crystal, symmetry, experimental value, method, result
HfZrBi, #107, -, DFT-r2SCAN, size of the Zr NMR quadrupolar coupling C_Q 11.2 MHz; highest pure quadrupole resonance frequency of zirconium 3.37 MHz; Bi-site V_zz 21.1 ×10²¹ V/m²; EFG asymmetry parameter η at the Bi site 0.00; size of the Bi NMR quadrupolar coupling C_Q 215 MHz; highest pure quadrupole resonance frequency of bismuth 35.8 MHz
Y4RuPt3, P4/mmm, -, DFT-r2SCAN, DOS at E_F with SOC 0.43 per eV per atom; cohesive energy with SOC 5.76 eV/atom
Ir3Zn7, #12, -, DFT-r2SCAN, DOS at E_F with SOC 0.27 per eV per atom; cohesive energy with SOC 3.18 eV/atom
Sr2Ru2Ga3, #12, -, DFT-r2SCAN, mean Sr Bader volume 20.1 Å³; mean Ru Bader volume 24.7 Å³; mean Ga Bader volume 20.3 Å³
Mg3Rh4Sb, R-3m, -, DFT-r2SCAN, Sb-site V_zz -3.54 ×10²¹ V/m²; EFG asymmetry parameter η at the Sb site 0.00; size of the Sb NMR quadrupolar coupling C_Q 46.4 MHz; highest pure quadrupole resonance frequency of antimony 13.9 MHz
SrGeF4, P4/nmm, -, r2SCAN+rVV10, formation energy per atom -3.24 eV/atom
ScNbPt6, #123, -, DFT-r2SCAN, "resistivity × MFP, worst axis 68.2 ×10⁻¹⁶ Ω m²"
Mn3Sb4(N2H4)2(OH)2S8, #2, -, r2SCAN+rVV10, 24 component of the elastic stiffness tensor in Voigt notation -1.4 GPa; 25 component of the elastic stiffness tensor in Voigt notation -1.3 GPa; 26 component of the elastic stiffness tensor in Voigt notation 2.6 GPa; 34 component of the elastic stiffness tensor in Voigt notation 2.8 GPa; 35 component of the elastic stiffness tensor in Voigt notation -5.0 GPa; 36 component of the elastic stiffness tensor in Voigt notation 2.7 GPa
brucite MDH, #164, "shear modulus = 35.8 GPa (Brillouin elastic constants), density = 2.39 g/cm³ (brucite, from specific gravity), bulk modulus = 42 GPa (brucite)", r2SCAN+rVV10, modulus of rigidity 45.6 GPa; elastic modulus 109 GPa; Poisson's ratio (μ) 0.20; crystallographic density D_x 2.47 g/cc; bulk modulus (K) 54.7 GPa; universal anisotropic index 0.95
SbAs3, #25, -, DFT-r2SCAN, mean net atomic charge of Sb from Bader analysis 0.45 e; mean net atomic charge of As from Bader analysis -0.15 e
Mg5RhAu6, #71, -, DFT-r2SCAN, B_0 107 GPa
RbBaPuBr6, P-31c, -, r2SCAN+U, formation energy relative to the convex hull 44 meV atom⁻¹; crystallographic density D_x 4.01 g/cc